According to PBE+D3(BJ), HfSSe in P3m1 has a lattice constant a of 3.656 Å, a lattice constant c of 5.925 Å, a density of 7.010 g/cm³, a mean distance to the nearest neighbour of 2.579 Å, a shortest distance from S to its first shell of neighbours of 2.534 Å and a longest distance from S to its first shell of neighbours of 2.534 Å.
At the PET-OMat-S (machine-learned potential) level, ZrMoN2 in P-3m1 shows a shear modulus (Hill average) of 147.2 GPa, a Young's modulus (Hill average) of 371.3 GPa, an elastic constant C11 of 393.3 GPa, an elastic constant C12 of 121.0 GPa, an elastic constant C13 of 213.0 GPa and an elastic constant C33 of 514.2 GPa.
According to PET-MAD-S 1.6 (machine-learned potential), Li<sub>2</sub>HfWO<sub>6</sub> in P4/m has a bulk modulus of 150 GPa.
According to PET-OMat-S (machine-learned potential), YAlPAs in Pmm2 has a volume of 27.1 Å³ per atom.
At the revTPSS level, TaNbMo<sub>2</sub>Al<sub>12</sub> in Pmmm (-2.4% strain applied along the [100] axis) shows a computed band gap of 0.00 eV.
At the SevenNet-0 (machine-learned potential) level, a 2D form of yttrium chloride (YCl<sub>3</sub>) shows a mean in-plane Young's modulus of the sheet of 12.25 N/m.
At the DFT-PBEsol level, Ge<sub>2</sub>SiN<sub>4</sub> in I-42d (under biaxial strain of -1% in the (001) plane) shows a volume of 10.6 Å³ per atom.
According to MACE-MPA-0 (machine-learned potential), Sr2HfRuO6 in I4/m has a volume of 13.3 Å³ per atom.
According to HSEsol, a 2D form of PbTiCl<sub>3</sub>I<sub>3</sub> (+1.6% equibiaxial in-plane strain) has an ionization potential of 7.11 eV.
At the DFT-PBE level, Ni<sub>3</sub>CuIn<sub>2</sub> in P-6m2 shows a density of states within about 0.2 eV of the Fermi level of 0.521 states/eV per atom.
At the HSEsol level, CsScSeTe in Pmm2 shows a computed smallest direct gap of 2.358 eV.
At the DFT-PBEsol level, TaTi<sub>3</sub> in Fm-3m (remark: doubtful) shows an energy of formation of 0.09 eV per atom.
At the DFT-PBE level, Hf4GaN3 in P63/mmc shows an energy of formation of -1.57 eV per atom.
At the PET-OMAD-S (machine-learned potential) level, FeSi-type RuSi in P213 (remark: without LO-TO splitting) shows a top optical phonon of 434 cm⁻¹.
Experiment gives unstrained LiO (P63/mmc) a highest zone-centre phonon of 790 cm⁻¹ (powder, Raman). At the DFT-PBEsol level, Föppl-structure lithium peroxide (+1.5% (0001) biaxial strain, out-of-plane dimension fixed) (remark: without LO-TO splitting) shows a top optical phonon of 826 cm⁻¹.
According to PET-MAD-S 1.6 (machine-learned potential), Na5InSe2S2 in P21 (-1% uniaxial strain along [001]) has an energy relative to the unstrained cell of 0.168 meV/atom and a uniaxial stress, positive in tension of -0.208 GPa.